Calculated properties

We ran GFN1-xTB (tight binding) on hexagonal-diamond Ge in P6_3/mmc, no. 194 ([11-20] axis strained uniaxially by +2.4%) and found that its volume is 25 Å³/atom. In experiments on unstrained Ge (Fd-3m), the volume is 22.64 Å³/atom (298 K, diffraction).

We ran r²SCAN on Ti4CoAl7 in Pmmm, no. 47 (remark: not the ground state; doubtful) and found that its volume is 15 Å³/atom.

When Pb2ZrTiO6 in P4mm, no. 99 is calculated with revPBE (remark: doubtful: it relaxed to a cell whose proportions differ from the given one's by over 8%), the volume is 15 Å³/atom.

When ZnGeO2 in Cm, no. 8 is calculated with vdW-DF-cx, the volume is 12 Å³/atom.

When In6AlP4As3 in R3m (-0.5% uniaxial strain along [0001]) is calculated with GFN1-xTB (tight binding), the volume is 26 Å³/atom.

When HfSi2O6 in C222, no. 21 is calculated with PET-OMat-S (machine-learned potential), the volume is 17 Å³/atom.

When PdCo3Si8 in Cmmm, no. 65 is calculated with GFN1-xTB (tight binding), the volume is 14 Å³/atom.

When D022 TaAl3 in I4/mmm, no. 139 is calculated with GGA-PBEsol, the volume is 16 Å³/atom. As measured, it has a volume of 15.75 Å³/atom (293 K, diffraction).

We ran TPSS on Ba3ZrTi2O9 in Amm2 and found that its volume is 14 Å³/atom.

We ran GGA-PBEsol on ZrSi2C3 in P3m1, no. 156 and found that its volume is 12 Å³/atom.

We ran PET-OMat-S (machine-learned potential) on WS3 in P4/mbm, no. 127 (remark: doubtful: it relaxed to a cell whose proportions differ from the given one's by over 8%) and found that its volume is 40 Å³/atom.

When TaNb3CN3 in Pmm2 (-1% uniaxial strain along [001]) is calculated with GGA-PBEsol, the volume is 11 Å³/atom.

We ran PET-MAD-S 1.6 (machine-learned potential) on WNb2CN2 in C2, no. 5 and found that its volume is 11 Å³/atom.

We ran GGA-PBE on CuInW2O8 in P2 and found that its volume is 12 Å³/atom. As measured, CuInW2O8 (C2/c) has a volume of 11.68 Å³/atom (diffraction).

We ran GGA-PBEsol on SnGa2O4 in Ama2 and found that its volume is 15 Å³/atom.

We ran MACE-MPA-0 (machine-learned potential) on In5PAs2Sb2 in Cm, no. 8 and found that its volume is 31 Å³/atom.

When GaAlB2N4 in Cm (+3% uniaxial strain along [001]) is calculated with MACE-MPA-0 (machine-learned potential), the volume is 9 Å³/atom.

We ran SevenNet-l3i5 (machine-learned potential) on InVC2 in P3m1, no. 156 (ordering with P3m1 symmetry, 10% of pairs unlike) and found that its volume is 14 Å³/atom.

We ran TPSS on cubic perovskite SrZrO3 and found that its volume is 14 Å³/atom. In experiments on SrZrO3 (Pnma), the volume is 13.79 Å³/atom (diffraction).

We ran GGA-PBEsol on CsPbI2Br perovskite in P4/mmm, no. 123 and found that its volume is 46 Å³/atom. In the lab, CsPbI2Br (P21/m) shows a volume of 48.16 Å³/atom (295 K, diffraction).

When B20 RhSn ([110] axis strained uniaxially by +1%) is calculated with GGA-PBEsol (remark: doubtful: the pseudopotential, basis or grid may have caused an error), the volume is 18 Å³/atom. Experimentally, unstrained RhSn (P213) has a volume of 16.92 Å³/atom (diffraction).

We ran GGA-PBE on L10 PdMn (remark: not the ground state) and found that its volume is 15 Å³/atom. In experiments on it, the volume is 14.84 Å³/atom (diffraction).

When HgO in F-43m is calculated with WC, the volume is 18 Å³/atom. As measured, HgO (Imm2) has a volume of 16.13 Å³/atom (diffraction).

We ran GGA-PBEsol on Ga5AlP4As2 in P3m1, no. 156 ([11-20] axis strained uniaxially by +1.6%) and found that its volume is 22 Å³/atom.